Simulation summary

orthorhombic vanadium pentoxide (No. 59), Mg-for-vanadium substitution (Mg_V), 25% Mg / DSH (remark: doubtful: the cells may differ in a second way, such as a distortion that only some of them made, so their differences needn't come from the stated change) / computed largest energy gap near the Fermi level 3.482 eV / computed E_LUMO − E_HOMO 3.482 eV / total spin moment ms of the cell 1 μ_B / largest single-site spin moment (m_max) 0.442 μ_B [experimental value: undoped V2O5 (Pmmn): band gap 2.34 eV]
orthorhombic AlPS₂Se₂ (No. 16), neutral S vacancy (V_S), 24-atom cell / DD-r²SCANH / computed largest energy gap near the Fermi level 3.346 eV / computed E_LUMO − E_HOMO 3.346 eV
triclinic Al₆PAsSb₄ (No. 1), neutral P self-interstitial (Pᵢ), 48-atom cell / DFT-LDA (remark: doubtful) / computed largest energy gap near the Fermi level 0.314 eV
trigonal In₅GaP₂As₄ (No. 156) / HSE06 hybrid DFT / computed largest energy gap near the Fermi level 0.452 eV / computed E_LUMO − E_HOMO 0.452 eV
monoclinic ordered Hf₀.₂₅Ti₀.₇₅O₂ (No. 8), neutral Hf-on-Ti antisite defect (Hf_Ti) (site 3 of 3), 36-atom cell / HSE06 hybrid DFT / computed largest energy gap near the Fermi level 3.986 eV / computed E_LUMO − E_HOMO 3.986 eV
rhombohedral InMn₂GaO₆ (No. 146), F-for-O substitution (F_O) (3-fold site), 1 in 24 / PBE0-1/3 / computed largest energy gap near the Fermi level 2.879 eV / computed E_LUMO − E_HOMO 2.879 eV / total spin moment ms of the cell 33 μ_B / largest single-site spin moment (m_max) 4.335 μ_B
rhombohedral In₇P₄As₃ (No. 160) / HSE06 hybrid DFT / computed largest energy gap near the Fermi level 0.812 eV / computed E_LUMO − E_HOMO 0.812 eV
B4P2AsSb (R3m) / DFT (PBEsol) / computed largest energy gap near the Fermi level 0.231 eV / computed E_LUMO − E_HOMO 0.231 eV
InGa7P8 (R3m), Al substituting for Ga (site 3 of 7), 1 in 21 / SCAN0 / computed largest energy gap near the Fermi level 2.830 eV / computed E_LUMO − E_HOMO 2.830 eV
rhombohedral yttrium scandate (No. 148) / r2SCAN meta-GGA / computed largest energy gap near the Fermi level 5.006 eV / computed E_LUMO − E_HOMO 5.006 eV [experimental value: YScO3 (phase not stated): band gap 5.8 eV (film, co-sputtered on Ge)]
monoclinic ordered Hg₀.₃₇₅Zn₀.₆₂₅S (No. 6), neutral S vacancy (V_S) (site 7 of 8), 32-atom cell / r²SCAN+rVV10 / computed largest energy gap near the Fermi level 1.437 eV / computed E_LUMO − E_HOMO 1.437 eV
rhombohedral FrTlCl₃ (No. 148), Ga-for-Tl substitution (Ga_Tl) (site 1 of 2), 1 in 6 / HSE06 hybrid DFT / computed largest energy gap near the Fermi level 2.342 eV / computed E_LUMO − E_HOMO 2.342 eV
trigonal CsNaPH (No. 156), Ge-for-P substitution (Ge_P), 11.1% Ge / HSE03 (remark: doubtful) / computed largest energy gap near the Fermi level 0.567 eV / computed E_LUMO − E_HOMO 0.567 eV
spinel magnesium orthogermanate / SOGGA / computed largest energy gap near the Fermi level 3.303 eV / computed E_LUMO − E_HOMO 3.303 eV [experimental value: Mg2GeO4 (spinel, Fd-3m): optical gap 5.1 eV (film, spectroscopic ellipsometry)]
stishovite (SiO2) (P42/mnm) / PBE0 / computed largest energy gap near the Fermi level 8.533 eV / computed E_LUMO − E_HOMO 8.533 eV [experimental value: optical gap 8.75 eV (single crystal, 290 K, optical absorption threshold)]
monoclinic CsRbAuP (No. 11) / HSEsol / computed largest energy gap near the Fermi level 1.262 eV / computed E_LUMO − E_HOMO 1.262 eV
chalcopyrite CuGaS2 (I-42d), Ge substituting for Ga, 1 in 8 / AM05 (remark: doubtful) / computed largest energy gap near the Fermi level 0.324 eV [experimental value: undoped CuGaS2 (chalcopyrite, I-42d): band gap 2.4 eV (direct)]
cubic Fr₂NaTlCl₆ (No. 225) / r²SCAN-L / computed largest energy gap near the Fermi level 3.091 eV / computed E_LUMO − E_HOMO 2.068 eV
cubic ordered Sr₀.₂₅Ca₀.₇₅O (No. 221), Bi-for-Sr substitution (Bi_Sr), 1 in 4 / HSE06 hybrid DFT / computed largest energy gap near the Fermi level 3.728 eV / computed E_LUMO − E_HOMO 0.000 eV
monoclinic Cd₅Zn₅S₈Se₂ (No. 8), neutral Zn vacancy (V_Zn) (site 5 of 5), 40-atom cell / HSE06 hybrid DFT (remark: doubtful: the moment doesn't fit the electron count, so bands are partly filled on this k-mesh) / computed largest energy gap near the Fermi level 1.840 eV / computed E_LUMO − E_HOMO 0.000 eV / total spin moment ms of the cell 1.499 μ_B / largest single-site spin moment (m_max) 0.268 μ_B
monoclinic GaAl₂N₃ (No. 12) / PBE0 / computed largest energy gap near the Fermi level 5.047 eV / computed E_LUMO − E_HOMO 5.047 eV [experimental value: GaAl2N3 (alloy, P63mc): band gap 4.87 eV (film, optical transmittance and reflectance)]
monoclinic ordered Ge₀.₈Si₀.₂ (No. 8), Sn-for-Si substitution (Sn_Si) (site 2 of 2), 1 in 6 / HSE06 hybrid DFT / computed largest energy gap near the Fermi level 0.913 eV / computed E_LUMO − E_HOMO 0.913 eV [experimental value: undoped Ge0.8Si0.2 (diamond, random alloy, Fd-3m): band gap 0.85 eV (300 K)]
zircon (ZrSiO₄), As-for-O substitution (As_O), 1 in 32 / MS0 (remark: doubtful) / computed largest energy gap near the Fermi level 1.692 eV [experimental value: undoped ZrSiO4 (I41/amd): band gap 7.1 eV (estimate from synchrotron-excited luminescence spectra)]
monoclinic Sr₆SeTe₅ (No. 12) / mTASK / computed largest energy gap near the Fermi level 3.575 eV / computed E_LUMO − E_HOMO 3.575 eV
α-GeSe (Pnma), Nb substituting for Ge, 6.25% Nb / DFT-LDA (remark: doubtful: the moment doesn't fit the electron count, so bands are partly filled on this k-mesh) / computed largest energy gap near the Fermi level 0.368 eV / computed E_LUMO − E_HOMO 0.000 eV [experimental value: undoped GeSe (Pnma): band gap 1.0 eV (single crystal, optical absorption)]
tetragonal Y₂GeMoO₈ (No. 82), Si-for-Ge substitution (Si_Ge), 1 in 4 / HSE06 hybrid DFT / computed largest energy gap near the Fermi level 3.719 eV / computed E_LUMO − E_HOMO 3.719 eV
rhombohedral Ba₂RuAlO₆ (No. 166) / HSE06 hybrid DFT (remark: not the ground state) / computed largest energy gap near the Fermi level 2.012 eV / computed E_LUMO − E_HOMO 2.012 eV / largest single-site spin moment (m_max) 1.799 μ_B
monoclinic TiAl₂Cl₈ (No. 15), neutral Ti vacancy (V_Ti), 44-atom cell / HSE06+D3(BJ) (remark: doubtful) / computed largest energy gap near the Fermi level 2.001 eV
hexagonal Bi₂Si₃O₉ (No. 176), Er-for-Bi substitution (Er_Bi), 1 in 4 / CAM-B3LYP (remark: doubtful) / computed largest energy gap near the Fermi level 8.081 eV
monoclinic Hf₃Ge₃N₈ (No. 5), Si-for-Ge substitution (Si_Ge) (site 1 of 2), 1 in 6 / HSE06 hybrid DFT / computed largest energy gap near the Fermi level 2.971 eV / computed E_LUMO − E_HOMO 2.971 eV
Sc3InAl4N8 (Pm), neutral N vacancy (site 2 of 8), 48-atom cell / DD-RSH-CAM / computed largest energy gap near the Fermi level 1.441 eV / computed E_LUMO − E_HOMO 1.421 eV / total spin moment ms of the cell 1 μ_B / largest single-site spin moment (m_max) 0.092 μ_B
trigonal InGa₃Te₃S (No. 156) / PBEsol+D3 / computed largest energy gap near the Fermi level 0.484 eV / computed E_LUMO − E_HOMO 0.484 eV